Computed values

Compound  Space group  Functional  Remark  Result  experimental value
LiInS₂ (lithium indium sulfide)  P3m1, trigonal  PET-OMat-S (machine-learned potential)  -  cell volume per atom 20.9 A^3/atom  LiInS2 (Pna21): volume 22.43 Å³/atom (diffraction)
gamma-Ca2SiO4  Pnma  r2SCAN  -  unit-cell parameter a 11.21 Å; unit-cell edge length b 6.747 Å; c 5.076 Å; crystallographic density D_x 2.981 g/cm³; mean NN distance 1.827 Å; minimum distance from Ca to any other atom 2.289 Å  a = 5.076, b = 11.214, c = 6.758 Å (gamma (olivine type), ceramic, powder XRD, on the paper's own axes), density 2.94 g/cm³ (γ, olivine type)
VNbS₅  Pnma, orthorhombic  HISS  doubtful  calculated energy band gap 0.34 eV  -
Pb₅SnSi₂  I4̄, tetragonal  r2SCAN  -  unit-cell parameter a 6.548 Å; c 12.96 Å; crystallographic density D_x 7.240 g/cm³; mean NN distance 2.767 Å; mean Si–neighbor distance (4 nearest neighbors) 2.706 Å  -
InAuZr  P6₃mc, hexagonal  PBEsol  -  cell volume per atom 20.4 A^3/atom  -
CuRh₂Y₂  Immm, orthorhombic  HSE06  -  bulk modulus B_0 112 GPa  -
In₂Ga₃AsBi₄  Imm2, orthorhombic  PET-OMat-S (machine-learned potential)  -  formation enthalpy 0.01 eV per atom  -
ZnCs₃F₆  P1̄, triclinic  r2SCAN  -  density of electronic states g(E) within roughly 0.2 eV on either side of the Fermi level 0.747 states/eV per atom  -